Simulation summary

compound & space group & method & remark & volume per atom [A^3/atom] & measured \\
\hline
O$_2$Sn & Pnma & HSE06 hybrid DFT & - & 13.6 & O2Sn (P42/mnm): volume 11.91 Å³/atom (diffraction) \\
Au$_2$BiNi$_6$SbSn$_4$ & P1 & DFT (PBEsol) & - & 17.3 & - \\
Fe$_3$Ge$_4$Mn$_4$Ni & Imm2 & r2SCAN meta-GGA & doubtful & 13.2 & - \\
LuO2 & C2/m & HSE06 hybrid DFT & - & 12.2 & - \\
Ag & Cmcm & EAM (force field) & - & 17.2 & Ag (Fm-3m): volume 17.05 Å³/atom (293 K, diffraction) \\
AsSc$_4$Se$_4$ & I4/m & PET-OMAD-S (machine-learned potential) & - & 21.6 & - \\
potassium lithium lutetium antimonide (KLi₂LuSb₂) & C2/m, monoclinic & DFT (PBEsol) & - & 26.0 & - \\
Co$_2$Ge$_4$Zr$_3$ & C2/m & DFT (PBEsol) & - & 16.0 & - \\
NiPdSi$_2$ & P2$_1$/m & r2SCAN meta-GGA & - & 13.4 & - \\
BBaCuSe$_3$ & C2/m & SevenNet-l3i5 (machine-learned potential) & - & 25.3 & - \\
AuOY & P4/nmm & r2SCAN+rVV10 & - & 17.5 & - \\
Sc3Cu3SiGe2 & P-62m & DFT (PBEsol) & - & 15.5 & - \\